Simulation summary

At the PBE level, ordered Ga₁.₅Al₀.₅O₃ in Cm, #8 shows a unit-cell parameter a of 12.38 angstrom, a b-axis length of 3.056 angstrom, a c lattice constant of 5.826 angstrom, a D_calc of 5.147 g/cm³, a mean nearest-neighbour distance of 1.853 angstrom and an interaxial angle β in the conventional cell of 103.5 degrees.
According to PBEsol, ordered ZnS₀.₈Se₀.₂ in R3m, #160 (+2% uniaxial strain along [0001]) has a unit-cell parameter a of 3.807 angstrom, a c lattice constant of 47.94 angstrom, a D_calc of 4.422 g/cm³, a mean nearest-neighbour distance of 2.343 angstrom, a smallest first-neighbour distance of selenium of 2.402 angstrom and a longest Se bond length in the first coordination shell of 2.460 angstrom.
At the r2SCAN level, NbW2MoSi8 in Cmmm shows a unit-cell parameter a of 4.561 angstrom, a b-axis length of 7.896 angstrom, a c lattice constant of 9.118 angstrom, a D_calc of 7.901 g/cm³, a mean nearest-neighbour distance of 2.616 angstrom and a smallest first-neighbour distance of silicon of 2.605 angstrom.
At the PBE level, ordered CdS₀.₅Se₀.₅ in P3m1, #156 shows a unit-cell parameter a of 4.291 angstrom, a c lattice constant of 7.007 angstrom, a D_calc of 4.992 g/cm³, a mean nearest-neighbour distance of 2.600 angstrom, a smallest first-neighbour distance of cadmium of 2.572 angstrom and a longest Cd bond length in the first coordination shell of 2.689 angstrom.
At the r2SCAN level, CoB in Pnma shows a unit-cell parameter a of 5.116 angstrom, a b-axis length of 3.044 angstrom, a c lattice constant of 3.886 angstrom, a D_calc of 7.654 g/cm³, a mean nearest-neighbour distance of 1.951 angstrom and a smallest first-neighbour distance of boron of 1.837 angstrom. When it is measured, a = 5.25, b = 3.042, c = 3.956 Å (powder X-ray diffraction, on the paper's own axes) and the density is 7.25 g/cm³ (single crystal, 291 K, specific gravity).
At the PBE level, Al₃P₂As in P3m1, #156 (-0.75% uniaxial strain along [1-100]) shows a unit-cell parameter a of 3.918 angstrom, a c lattice constant of 19.43 angstrom, a D_calc of 2.786 g/cm³, a mean nearest-neighbour distance of 2.404 angstrom, a smallest first-neighbour distance of arsenic of 2.432 angstrom and a longest As bond length in the first coordination shell of 2.482 angstrom.
According to PBEsol, sodium manganese(III) oxide (NaMnO₂) in P-1, #2 (-3% biaxial strain in the (001) plane) has a unit-cell parameter a of 2.746 angstrom, a b-axis length of 3.082 angstrom, a c lattice constant of 5.593 angstrom, a D_calc of 4.463 g/cm³, a mean nearest-neighbour distance of 1.997 angstrom and a smallest first-neighbour distance of sodium of 2.315 angstrom. Measurements on unstrained NaMnO2 (β, Pmmn) find a density of 4.2 g/cm³.
According to PBE, ScVC2 in R-3m (-0.75% biaxial strain in the (0001) plane) has a unit-cell parameter a of 3.051 angstrom, a c lattice constant of 15.50 angstrom, a D_calc of 4.783 g/cm³, a mean nearest-neighbour distance of 2.146 angstrom, a smallest first-neighbour distance of vanadium of 2.106 angstrom and a longest V bond length in the first coordination shell of 2.106 angstrom.
At the PBEsol level, CuAu-I ordered In₀.₅Ga₀.₅As shows a unit-cell parameter a of 4.148 angstrom, a c lattice constant of 5.903 angstrom, a D_calc of 5.467 g/cm³ and a mean nearest-neighbour distance of 2.513 angstrom.
According to PBE+D3(BJ), orthorhombic silicon(IV) sulfide (+1.6% biaxial strain in the (001) plane) has a unit-cell parameter a of 5.493 angstrom, a b-axis length of 9.717 angstrom, a c lattice constant of 5.526 angstrom, a D_calc of 2.076 g/cm³, a mean nearest-neighbour distance of 2.143 angstrom and a smallest first-neighbour distance of silicon of 2.143 angstrom. As measured, SiS2 (Ibam) has a = 5.564 Å (structure determination, on the paper's own axes). As measured, unstrained SiS2 (Ibam) has a density of 2020 kg/m³, or 2.02 g/cm³ (298 K).
According to PBEsol, Ag₂Sc in I4/mmm, #139 has a unit-cell parameter a of 3.502 angstrom, a c lattice constant of 8.804 angstrom, a D_calc of 8.016 g/cm³ and a mean nearest-neighbour distance of 2.877 angstrom. Experimentally, Ag2Sc (I4/mmm) has a = 3.519, c = 8.992 Å (MoSi2 type).
At the r2SCAN level, CsHgBr3 in Pm-3m shows a unit-cell parameter a of 5.610 angstrom, a D_calc of 5.390 g/cm³ and a mean nearest-neighbour distance of 3.038 angstrom. Experiment gives it a = 5.77 Å (perovskite).
According to PBE, MnW₄Lu₉ in P6₃/mmc, #194 has a unit-cell parameter a of 9.284 angstrom and a c lattice constant of 8.738 angstrom.
According to PBE, chalcopyrite cadmium silicon diarsenide (+4.5% biaxial strain in the (001) plane) has a unit-cell parameter a of 6.248 angstrom, a c lattice constant of 10.46 angstrom, a D_calc of 4.722 g/cm³, a mean nearest-neighbour distance of 2.495 angstrom, a smallest first-neighbour distance of arsenic of 2.414 angstrom and a longest As bond length in the first coordination shell of 2.738 angstrom. In experiments on unstrained CdSiAs2 (chalcopyrite, I-42d), a = 5.884, c = 10.882 Å (298 K) and the density is 5.117 g/cm³ (X-ray).
According to PBE, Cu2InGaO4 in P-3m1 (-2.4% biaxial strain in the (0001) plane) has a unit-cell parameter a of 3.110 angstrom, a c lattice constant of 11.79 angstrom, a D_calc of 6.316 g/cm³, a mean nearest-neighbour distance of 1.920 angstrom, a smallest first-neighbour distance of gallium of 2.048 angstrom and a longest Ga bond length in the first coordination shell of 2.048 angstrom.
According to rev-vdW-DF2, SnSrS₃ in R3m, #160 (at 1.5 GPa) has a unit-cell parameter a of 4.022 angstrom, a c lattice constant of 25.14 angstrom, a D_calc of 4.278 g/cm³, a mean nearest-neighbour distance of 2.744 angstrom, a smallest first-neighbour distance of strontium of 2.807 angstrom and a longest Sr bond length in the first coordination shell of 3.063 angstrom.
At the PBEsol level, SnSi₅C₆ in P3m1, #156 (at 5 GPa) shows a unit-cell parameter a of 3.134 angstrom, a c lattice constant of 15.47 angstrom, a D_calc of 4.181 g/cm³, a mean nearest-neighbour distance of 1.885 angstrom, a smallest first-neighbour distance of carbon of 1.829 angstrom and a longest C bond length in the first coordination shell of 2.034 angstrom.
According to PBE, GeSiO4 in C2 (-1.2% biaxial strain in the (001) plane) has a unit-cell parameter a of 4.984 angstrom, a b-axis length of 8.878 angstrom, a c lattice constant of 8.566 angstrom, a D_calc of 2.887 g/cm³, a mean nearest-neighbour distance of 1.657 angstrom and a smallest first-neighbour distance of germanium of 1.742 angstrom.
According to PBEsol, Sn₂Y₂O₅Se₂ in I4/mmm, #139 (at 4 GPa) has a unit-cell parameter a of 3.866 angstrom, a c lattice constant of 24.09 angstrom, a D_calc of 6.025 g/cm³, a mean nearest-neighbour distance of 2.232 angstrom and a mean distance d_avg of the 5 nearest atoms from the Sn site of 2.014 angstrom.
According to PBEsol, SnVS₄ in Cmmm, #65 (at 0.5 GPa) has a unit-cell parameter a of 8.026 angstrom, a b-axis length of 8.049 angstrom, a c lattice constant of 3.731 angstrom, a D_calc of 4.105 g/cm³, a mean nearest-neighbour distance of 2.374 angstrom and a smallest first-neighbour distance of sulfur of 2.339 angstrom.
According to r2SCAN, ordered Ge₀.₂Si₀.₈C in Cm, #8 (+4.5% biaxial strain in the (100) plane) has a unit-cell parameter a of 16.32 angstrom, a b-axis length of 3.215 angstrom, a c lattice constant of 4.670 angstrom, a D_calc of 3.466 g/cm³, a mean nearest-neighbour distance of 1.846 angstrom and a smallest first-neighbour distance of germanium of 1.992 angstrom.
At the PBEsol level, Si₃C in R3m, #160 (at 10 GPa) shows a unit-cell parameter a of 3.183 angstrom, a c lattice constant of 17.98 angstrom, a D_calc of 3.039 g/cm³, a mean nearest-neighbour distance of 1.976 angstrom, a smallest first-neighbour distance of silicon of 1.876 angstrom and a longest Si bond length in the first coordination shell of 2.297 angstrom.
At the PBEsol level, Ni₆FeMn in P4/mmm, #123 shows a unit-cell parameter a of 3.500 angstrom, a c lattice constant of 7.007 angstrom, a D_calc of 8.955 g/cm³ and a mean nearest-neighbour distance of 2.461 angstrom.
At the PBE level, Sn3Si2Ge5 in R3m shows a unit-cell parameter a of 4.219 angstrom, a c lattice constant of 51.93 angstrom, a D_calc of 4.825 g/cm³, a mean nearest-neighbour distance of 2.542 angstrom, a smallest first-neighbour distance of silicon of 2.439 angstrom and a longest Si bond length in the first coordination shell of 2.635 angstrom.